At the PBE+D3(BJ) level, W3MoSe8 (Cmcm) shows a formation energy from the elements of -0.6 eV/atom.
At the DFT (PBE) level, Cd₂BaP₂ (No. 164) (lattice fixed to that of BaCd₂As₂) shows an elastic tensor component C33 of 70.48 GPa and an elastic tensor component C44 of 23.96 GPa.
According to rVV10, alpha-GeTe (R3m) has a calculated direct gap Eg,dir of 0.877 eV.
At the LAK level, NbTi2W3N6 (P3m1) (remark: doubtful: it includes the strain energy of another functional's geometry) shows a formation energy from the elements of -0.8 eV/atom.
According to PBE+D3(BJ), W4S3Se5 (Pm) has a volume of 19 A^3/atom.
At the DFT (PBE) level, tetragonal SiS2 (I-42d) (-1.5% uniaxial strain along [100]) (remark: without LO-TO splitting) shows a highest optical phonon frequency at Γ of 532 1/cm. Measurements on unstrained SiS2 (bulk chain structure of edge-sharing tetrahedra, Ibam) find a highest zone-centre phonon of 630 cm⁻¹ (Raman).
According to DFT (PBEsol), Ti₂SnBa₃O₉ (No. 123) has an effective mass of electrons of 0.65 m_0.
According to WC, a 2D sheet of CdSnSe₂ (ε = +3% along the shortest lattice translation, zero transverse strain) has a hole effective mass mh* harmonically averaged over directions of 0.666 m_0.
According to HSE06@PBE, YF3 (Fm-3m) (on the lattice of BiF3) has a calculated direct gap Eg,dir of 8.114 eV.
At the PET-OMat-S (machine-learned potential) level, Pb₃Si₄Ge₇ (No. 8) shows a volume of 26 A^3/atom.
According to PBE+D3, a sheet of In2SeS (remark: doubtful) has an ionization potential (IP) of 6.3 eV.
According to DFT (PBEsol), NaK₂AsCl₆ (No. 225) (at 2 GPa) has a hole effective mass mh* harmonically averaged over directions of 2.045 m_0.
According to HSE06@PBE, a 2D sheet of Tl₄O₃ (-2% in-plane biaxial strain) has a conduction band minimum below the vacuum level of 3.4 eV.
At the PET-MAD-S 1.6 (machine-learned potential) level, PtCu3 (Pm-3m) shows a bulk elastic modulus of 172 GPa.
According to DFT (PBE), Y₅LaO₉ (No. 8) has a lattice parameter along the a axis of 14.13 Å, a unit-cell parameter b of 3.552 Å, a unit-cell parameter c of 8.749 Å, a density ρ of 5.577 g/cm³, an average distance from each atom to its closest neighbor of 2.271 Å and a conventional unit-cell parameter β of 99.42 degrees.
At the DFT-LDA level, Sb2Se3 (Pnma) shows a hole effective mass mh* harmonically averaged over directions of 0.363 m_0.
At the DFT (PBE) level, layered lithium nickel oxide (No. 166) (+1.5% biaxial strain parallel to (0001), zero out-of-plane strain) shows a mean Fermi speed of 1.512 10⁵ m/s, a degree of spin polarisation around EF of 99.95 %, a max. atomic spin moment ms of 0.768 μB, a strain energy Es of 3.882 meV/atom and an avg. in-plane stress (+ = tension) of 5.221 GPa.
According to DFT (PBEsol), PbSi4Ge5 (Imm2) (remark: doubtful) has a density of states within about 0.2 eV of the Fermi energy of 0.054 states/eV per atom.
According to DFT (PBE), cubic FeBaO₃ (No. 221) (ferromagnetic) has a volume of 12 A^3/atom. In experiments on FeBaO3 (R3m), the volume is 13.08 Å³/atom (293 K, diffraction).
At the r2SCAN meta-GGA level, Hg₆SSe₅ (No. 146) (lattice fixed to that of Cd₆SSe₅) shows a calculated bandgap of 0.0 eV.
At the DFT (PBE) level, cubic double perovskite TaPb₂ScO₆ shows a formation energy from the elements of -2.4 eV/atom.
At the DFT-LDA level, a sheet of ZrCl2 shows a conduction band minimum below the vacuum level of 4.1 eV.
According to rSCAN, ReMoSe₄ (No. 187) (remark: doubtful: it includes the strain energy of another functional's geometry) has a formation energy from the elements of -0.4 eV/atom.
At the DFT-LDA level, WTi3O8 (C2/m) (+2.25% biaxial strain in the (010) plane, other dimensions held) (remark: doubtful) shows a strain energy Es of 17.71 meV/atom and an avg. in-plane stress (+ = tension) of 11.27 GPa.